Computed values

At the r2SCAN+SOC level, ordered Ta0.5Nb0.5N (P3m1) (remark: doubtful: it includes the strain energy of another functional's geometry) shows an enthalpy of formation of -0.90 eV per atom.
At the LDA level, Re1 S1 Te1 (P6_3mc) shows a near-Fermi-level density of states (DOS, window half-width ≈ 0.2 eV) of 0.767 states/eV per atom, a VRH shear modulus G of 37.62 GPa, a Young's modulus (Voigt–Reuss–Hill average) of 95.74 GPa, a c11 of 165.6 GPa, a c12 of 45.41 GPa and a c13 of 41.16 GPa.
According to PBE+D3(BJ), Al2 Ga1 In1 S6 (R3) (at 6 GPa) has a calculated smallest valence-to-conduction band gap at the same k-point of 1.972 eV.
At the PBEsol level, Al1 Zr3 (Pm-3n) shows a cell volume per atom of 20.6 A^3/atom. In experiments on Al1 Zr3 (Pm-3m), the volume is 21.18 Å³/atom (diffraction).
At the PBEsol level, B2 N1 P1 (P-4m2) (-0.8% biaxial strain in the (001) plane) (remark: without LO-TO splitting) shows an ω_max(Γ) of 919 cm^-1.
According to r2SCAN, ordered InP0.25Sb0.75 (P-4m2) has a VRH shear modulus G of 24.35 GPa, a Young's modulus (Voigt–Reuss–Hill average) of 62.53 GPa, a c11 of 85.51 GPa, a c12 of 21.92 GPa, a c13 of 37.33 GPa and a c33 of 70.00 GPa.
According to SevenNet-0+D3(BJ) (machine-learned potential), Ba3 O9 Pb2 Zr1 (P-3m1) has a bulk elastic modulus of 116 GPa.
At the PBE+D4 level, Ba1 Cu1 Ga1 P2 (I-4m2) (+1.12% shear strain between [100] and [001]) (remark: doubtful) shows a near-Fermi-level density of states (DOS, window half-width ≈ 0.2 eV) of 0.097 states/eV per atom.
At the r2SCAN level, Al1 Pt1 (P4/mmm) (on the lattice of PtFe) shows a near-Fermi-level density of states (DOS, window half-width ≈ 0.4 eV) of 0.260 states/eV per atom.
At the Tersoff (force field) level, 4H-Ge (-1.2% biaxial strain in the (0001) plane) shows a min. optical phonon freq. at Γ (imag. as negative) of 76.98 cm^-1.
According to PBEsol, IrNiCu4Ga4 (P4mm) has a mass density of 10.15 g/cm^3, a nearest-neighbor distance averaged over all atoms of 2.535 Å, an a-axis lattice constant of 3.038 Å, a c of 13.89 Å and a mean distance d_avg of the 14 nearest atoms from the Ir site of 2.787 Å.
According to PBE, Ge6 Mn20 Nd3 (Fm-3m) has an a-axis lattice constant of 12.00 Å.